First-principles data

ordered Zr0.25Ti0.75Si in Pm, at 4 gigapascals | MS2 | density of states within about 0.2 eV of the Fermi energy: 0.271 states/eV per atom
In2O2Te in I4/mmm | DFT-PBE | density of states within about 0.2 eV of the Fermi energy: 0.199 states/eV per atom
rock-salt silicon carbide, uniaxial [111] strain of +3.6%, laterally clamped | DFT-r2SCAN | density of states within about 0.2 eV of the Fermi energy: 0.153 states/eV per atom | ⟨vF⟩: 6.213 10⁵ m/s
monoclinic CuMnO2, uniaxial strain ε = -0.75% along [010] | DFT-PBEsol (remark: doubtful) | density of states within about 0.2 eV of the Fermi energy: 0.099 states/eV per atom | spin polarization near EF: 29.66 % | σ_uniaxial (tensile > 0): -1.657 GPa
ordered Ta0.5Nb0.5S2 in P-6m2, (0001) biaxial strain, ε = +1.6% | rev-vdW-DF2 | density of states within about 0.2 eV of the Fermi energy: 0.866 states/eV per atom | strain energy Es: 8.146 meV atom⁻¹ | average in-plane stress (tensile positive): 4.015 GPa
ScHf2Nb in Pmm2 | DFT-PBEsol | density of states within about 0.2 eV of the Fermi energy: 0.934 states/eV per atom | ⟨vF⟩: 2.915 10⁵ m/s
δ-niobium nitride | optB88-vdW | density of states within about 0.2 eV of the Fermi energy: 0.510 states/eV per atom | ⟨vF⟩: 7.988 10⁵ m/s
iron (Fe) in Fm-3m | DFT-PBE (remark: doubtful) | density of states within about 0.2 eV of the Fermi energy: 1.733 states/eV per atom | ⟨vF⟩: 3.556 10⁵ m/s | polycrystalline shear modulus in the Voigt-Reuss-Hill approximation: 175.2 GPa | modulus of elasticity (Hill average): 436.2 GPa | C11: 424.8 GPa | C12: 214.7 GPa; vs expt.: Fe (bcc, Im-3m): Young's modulus 197 GPa; Fe (α, Im-3m): shear modulus 82 GPa (293 K)
Au2SrSnO4 in P-3m1 | WC (remark: doubtful) | density of states within about 0.2 eV of the Fermi energy: 0.715 states/eV per atom
SnWSeTe3 in P3m1, at 2 gigapascals | rev-vdW-DF2 | density of states within about 0.2 eV of the Fermi energy: 0.395 states/eV per atom
Fe2CoPd in P4/mmm | AM05 | density of states within about 0.2 eV of the Fermi energy: 0.968 states/eV per atom | ⟨vF⟩: 3.650 10⁵ m/s | spin polarization near EF: -66.41 % | maximum local spin moment: 2.758 Bohr magnetons
SnReS4 in P-6m2 | r²SCAN+rVV10 | density of states within about 0.2 eV of the Fermi energy: 0.344 states/eV per atom
nickel selenide (NiSe) in Fm-3m | DFT-PBE | density of states within about 0.2 eV of the Fermi energy: 0.717 states/eV per atom | ⟨vF⟩: 7.109 10⁵ m/s
indium (In) in Fm-3m | DFT-r2SCAN | density of states within about 0.2 eV of the Fermi energy: 0.434 states/eV per atom | ⟨vF⟩: 15.21 10⁵ m/s | C11: 43.09 GPa | C12: 43.70 GPa | C44: 7.18 GPa
PdMg in R-3m | DFT-PBE | density of states within about 0.2 eV of the Fermi energy: 0.373 states/eV per atom | energy relative to the CsCl-type phase: 226.8 meV atom⁻¹
Hf2TiN3 in Immm, (001) biaxial strain, ε = +0.8% | DFT-PBE | density of states within about 0.2 eV of the Fermi energy: 0.393 states/eV per atom | strain energy Es: 2.226 meV atom⁻¹ | average in-plane stress (tensile positive): 4.124 GPa
cubic perovskite SrNbO3 in Pm-3m, uniaxial strain ε = -2% along [001] | DFT-PBEsol | density of states within about 0.2 eV of the Fermi energy: 0.230 states/eV per atom | strain energy Es: 6.054 meV atom⁻¹ | σ_uniaxial (tensile > 0): -7.467 GPa
MgNi2Zn in Fm-3m | DFT-r2SCAN | density of states within about 0.2 eV of the Fermi energy: 0.569 states/eV per atom | ⟨vF⟩: 4.496 10⁵ m/s
In2AuSb3 in P-3m1, same cell size and shape as In2GaSb3 | DFT (LDA) | density of states within about 0.2 eV of the Fermi energy: 0.548 states/eV per atom
ZrCo3B2 in P6/mmm | LAK | density of states within about 0.2 eV of the Fermi energy: 0.406 states/eV per atom
CoNi3Ge2Si2 in Pm, (001) biaxial strain, ε = +3% | DFT-PBEsol | density of states within about 0.2 eV of the Fermi energy: 0.314 states/eV per atom | strain energy Es: 18.49 meV atom⁻¹ | average in-plane stress (tensile positive): 7.510 GPa
rock-salt gallium phosphide in Fm-3m | DFT (LDA) | density of states within about 0.2 eV of the Fermi energy: 0.552 states/eV per atom | ⟨vF⟩: 8.227 10⁵ m/s
bcc potassium | DFT-PBEsol | density of states within about 0.2 eV of the Fermi energy: 0.719 states/eV per atom | ⟨vF⟩: 8.470 10⁵ m/s | modulus of elasticity (Hill average): 3.83 GPa | C44: 3.03 GPa; vs expt.: Young's modulus 3.52 GPa, C44 1.88 GPa (single crystal)
PtAu in P-6m2 | DFT-PBEsol | density of states within about 0.2 eV of the Fermi energy: 0.537 states/eV per atom | ⟨vF⟩: 6.547 10⁵ m/s | polycrystalline shear modulus in the Voigt-Reuss-Hill approximation: 58.83 GPa | modulus of elasticity (Hill average): 162.7 GPa | energy relative to the CuPt-type phase: 24.56 meV atom⁻¹ | Poisson's ratio νH in the Hill approximation: 0.383